| Formula | Symmetry | System | Theory | Remark | Calculated bandgap energy [eV] | expt. |
|---|---|---|---|---|---|---|
| ZnTl$_{2}$ | I4/mcm | - | HSE12s+SOC | - | 0.00 | - |
| CaAgI$_{5}$Br | P1 | with the lattice vectors of SrAgI$_{5}$Br | HSE12s | - | 0.00 | - |
| Y4In3GaSe2 | Pm | +1.6% uniaxial strain along [010] | HSE06 | - | 0.00 | - |
| PdPbF$_{6}$ | R$\bar{3}$m | - | LDA | - | 1.08 | - |
| trigonal Zr2SSeTe2 | P3m1 | -1% uniaxial strain along [11-20] | r2SCAN+D3(BJ) | - | 0.00 | - |
| Mo$_{2}$CrS$_{2}$Se$_{4}$ | P3m1 | -1% (0001) biaxial strain | LDA+U | not the ground state; doubtful | 0.00 | - |
| Ta$_{2}$O$_{5}$ | C2/m | - | PBEsol | - | 3.14 | Ta2O5 (phase not stated): band gap 4.0 eV (n-type) |
| KCuCl$_{2}$ | R$\bar{3}$m | +2% biaxial strain in (0001), no Poisson relaxation | HSE06 | - | 4.73 | - |
| MgAlNS | P4/mmm | - | r2SCANh | - | 1.32 | - |
| MgTaCu$_{2}$ | P4/mmm | with the lattice vectors of MgTaRu$_{2}$ | r²SCAN | - | 0.00 | - |
| Li$_{2}$HgSnSeTe$_{3}$ | Cm | +2.4% strain applied along the [010] axis | HSE06 | - | 1.14 | - |
| ScCuS$_{2}$ | P$\bar{4}$2$_{1}$m | - | MS1 | - | 1.23 | ScCuS2 (P3m1): band gap 1.8 eV (optical absorption) |
| 2H-WTe2 | P63/mmc | +2% uniaxial strain along [0001], other dimensions held | TASK | - | 1.17 | WTe2 (1T' monolayer, Pmn21): band gap 0.06 eV (monolayer, film, ARPES) |
| ordered TiS$_{1.5}$Te$_{0.5}$ | Pmn2$_{1}$ | - | HSE06 | - | 0.00 | - |
| Sr$_{2}$CaMoO$_{6}$ | C2/m | - | HISS | - | 4.49 | Sr2CaMoO6 (P21/c): optical gap 2.7 eV (at room temperature, from the onset of optical absorption) |
| BaCu$_{2}$GeS$_{4}$ | P3$_{1}$21 | -0.8% (0001) biaxial strain | HSE06 | - | 2.43 | unstrained BaCu2GeS4 (P3121): band gap 2.47 eV (powder) |
| Sr$_{2}$Ag$_{2}$SeTeF$_{2}$ | P4mm | - | HSE06 | - | 1.91 | - |
| CaCuC$_{2}$ | Amm2 | - | HSE03 | - | 0.00 | - |
| RbScSe$_{2}$ | P$\bar{3}$m1 | with the lattice vectors of KScSe$_{2}$ | QSGW | - | 3.27 | - |
| Ca2CdSeO6 | R3 | on the lattice of Ca2CdTeO6 | HSE06 | - | 2.62 | - |
| Rb$_{2}$CdF$_{2}$Br$_{2}$ | I4/mmm | with the lattice vectors of Rb$_{2}$CdF$_{2}$Cl$_{2}$ | WC | - | 3.16 | - |
| ordered Ga$_{0.5}$Al$_{0.5}$N | Pmc2$_{1}$ | - | PBEsol | - | 2.96 | - |
| Pt5Au | P4/mmm | - | HSE06 | - | 0.00 | - |
| KAgC$_{2}$ | P4/mmm | -2.25% (110) biaxial strain | r2SCAN+D3(BJ)-ATM | - | 2.37 | - |